crystal, space group, case, method, remark, result, experiment
SnTa2, I4/mmm, -, PET-OMAD-S (machine-learned potential), -, Hill shear modulus 69.71 GPa; E_Hill 184.4 GPa; stiffness matrix element C11 229.9 GPa; stiffness matrix element C12 186.3 GPa; stiffness matrix element C13 106.7 GPa; stiffness matrix element C33 299.7 GPa, -
SrCuSbF, P4/nmm, -, HSE, -, theoretical bandgap energy 0.0 eV, -
yttrium antimonide, P6_3/mmc, -, GGA-PBEsol, -, volume 28 Å³ per atom, YSb (Fm-3m): volume = 29.28 Å³/atom (diffraction)
Ga2CaSiN4, I-42m, -, GGA-PBEsol, -, elastic Debye temperature θD 564.6 K, -
Ga5IrSc, P4/mmm, -, r²SCAN, -, theoretical bandgap energy 0.0 eV, -
Mg3RbKGeP4, P2, -1.2% uniaxial deformation along [001], DFT-LDA, -, volume 24 Å³ per atom, -
YTiPO, P4/nmm, -, r²SCAN, -, formation energy -2.3 eV atom⁻¹, -
scheelite-type scandium vanadate, I4_1/a, +0.75% isotropic strain within the (001) plane, r²SCAN, without LO-TO splitting, top zone-centre optical mode 831 cm^-1, "unstrained ScVO4 (I41/a): highest zone-centre phonon = 826.1 cm⁻¹ (powder, Raman)"